DFT results

According to r²SCAN, Zn₃Cd₂STe₄ (space group R3m) has a volume of 29 Å³ per atom. At the PBEsol level, Ga₂Sr₂O₅ (space group C2/m) (remark: without LO-TO splitting) shows an ω_max(Γ) of 638 1/cm. At the PBEsol level, Y2SH4 (space group R-3m) (remark: doubtful) shows a mean electronic dielectric constant ε∞ of 8.695 and a directionally averaged long-wavelength refractive index of 2.949. At the HSE06 level, CuYO₃ (space group R-3c) shows a volume of 11 Å³ per atom. According to MACE-MPA-0 (machine-learned potential), RhY₂Mg (space group P4/mmm) has a K0 of 56 GPa. At the AM05 level, cubic ZrCaF₆ (space group Fm-3m) (under biaxial strain of +2.4% in the (001) plane) shows a total energy per atom referenced to zero strain of 10.87 meV atom⁻¹ and an average in-plane normal stress (+ tensile, − compressive) of 3.502 GPa. According to r2SCAN-L, HfSi (space group Cmcm) (remark: doubtful: it includes the strain energy of another functional's geometry) has a ΔEf of -0.7 eV/atom. As measured, HfSi (Pnma) has a formation enthalpy of -34 kcal/mol (298 K, listed as formation energy). At the HSE06 level, Al₄RhIr (space group C2/m) shows a volume of 14 Å³ per atom. According to LDA, Ti2S (space group P-3m1) has a volume of 15 Å³ per atom. In the lab, Ti2S (Pnnm) shows a volume of 14.72 Å³/atom (diffraction). According to HSE06, PtCu3 (space group Pm-3m) (-1.2% biaxial strain in the (001) plane) has a volume of 13 Å³ per atom. According to r2SCAN+D3(BJ), Hf₂ZrS₃Se₃ (space group P3m1) has a mh* (harmonic average over directions) of 0.318 m0. At the PBEsol level, PbSn₂Si (space group I-42d) (under uniaxial strain of +2% in the [110] direction, other dimensions fixed) shows an average DOS within approximately ±0.2 eV of the Fermi level of 0.094 states/eV per atom, a total energy per atom referenced to zero strain of 3.121 meV atom⁻¹ and a tension-positive uniaxial stress of 1.532 GPa. According to LDA, AlNbO4 (space group Cmmm) (+3% uniaxial strain along [100]) has a total energy per atom referenced to zero strain of 15.77 meV atom⁻¹ and a tension-positive uniaxial stress of 16.75 GPa. At the sX-LDA level, Cd₅Hg₃S₅Se₃ (space group P3m1) shows a calculated direct band gap of 0.541 eV. At the r²SCAN level, YSeF (space group P4/nmm) shows a lattice constant a of 3.874 Å, a cell parameter along the c axis of 7.078 Å, a D_calc of 5.841 g/cm^3 and a ⟨dNN⟩ of 2.613 Å. At the LDA level, MgHg₂CdTe₄ (space group I-4) (remark: doubtful: it includes the strain energy of another functional's geometry) shows a ΔEf of -0.4 eV/atom.